Simulation summary

Within DFT-r2SCAN, the (10-10) surface of Mn3Ir (P63/mmc) is found to have a work function of 4.27 eV.
The (111) face of TiHfO4 (No. 65) was studied in DFT-r2SCAN, where its surface energy equals 1.31 J/m².
The (40-1) face of Nb2Ti3C4 (No. 12) was studied in DFT-r2SCAN, where its work function equals 3.80 eV.
Within DFT-r2SCAN, RhSc3O6 (No. 148) is found to have a net magnetic moment of 0.00 μB per atom.
Bi2CaO5 (No. 61) was studied in DFT-HSE06, where its calculated least direct gap equals 1.68 eV.
Within r2SCAN+rVV10, Ce3Pt3Sb4 (I-43d) is found to have a formation energy of -1.17 eV per atom.
Within DFT-r2SCAN, CdAg2Mg (No. 225) is found to have a volume of 18.3 Å³ per atom. Experiment gives it a volume of 18.29 Å³/atom (diffraction).
WNbS4 (No. 6) was studied in r2SCAN+rVV10, where its exfoliation energy equals 24.76 meV/Å².
Within DFT-r2SCAN, the (110) face of Ti3CaSr2O9 (No. 123) is found to have a surface energy of 1.15 J/m².
Within DFT-r2SCAN, Sn3ZnZr5 (No. 193) is found to have a shear modulus of 74 GPa and a Young's modulus of 183 GPa.
Within HSEsol, cubic SnTe (non-spin-polarized) is found to have a formation energy of -0.28 eV per atom. Experiment gives SnTe (Fm-3m) a formation enthalpy of -60.7 kJ/mol (298 K).
The (21-30) face of Al2CaP2 (No. 194) was studied in DFT-r2SCAN, where its surface energy equals 0.98 J/m².
MoSc7La8O24 (No. 2) was studied in DFT-HSE06, where its largest atomic moment equals 1.63 μB and its magnetisation equals 0.00 T.
Ru2LaB2 (No. 70) was studied in DFT-r2SCAN, where its net magnetic moment equals 0.00 μB per atom.
Within r2SCAN+U, Fe4Mn2BaO11 (No. 194) is found to have a net magnetic moment of 0.22 μB per atom.
Within DFT-r2SCAN, the (110) surface of Nb3B4 (Immm) is found to have a surface energy of 2.92 J/m².
Within DFT-HSE06, Cu6SnWS8 (P-4m2) is found to have a calculated band gap of 0.58 eV.
A neutral vacant sulfur site (VS) in Pb2Li2S3 (No. 12) (S-rich) was studied in r2SCAN+rVV10, where its formation energy equals 2.96 eV.
Within DFT-r2SCAN, the (100) face of La3AsS3 (No. 198) is found to have an adsorption energy of whole NH3 in r2SCAN of -0.89 eV.
KGdTe2 (R-3m) was studied in r2SCAN+rVV10, where its shear modulus equals 20 GPa and its Young's modulus equals 49 GPa.
VScO4 (No. 63) was studied in DFT-r2SCAN, where its shear modulus equals 50 GPa and its Young's modulus equals 128 GPa.
m-NbLaO4 was studied in DFT-HSE06, where its calculated least direct gap equals 5.42 eV. When it is measured, the band gap is 4.35 eV (monoclinic fergusonite, powder, UV-vis diffuse reflectance).
Within r2SCAN+rVV10, the (201) face of PdCs3Br5 (No. 127) is found to have a surface energy of 0.24 J/m².
Within DFT-HSE06, Cu2BeGeSe4 (I-42m) is found to have a calculated band gap of 0.71 eV.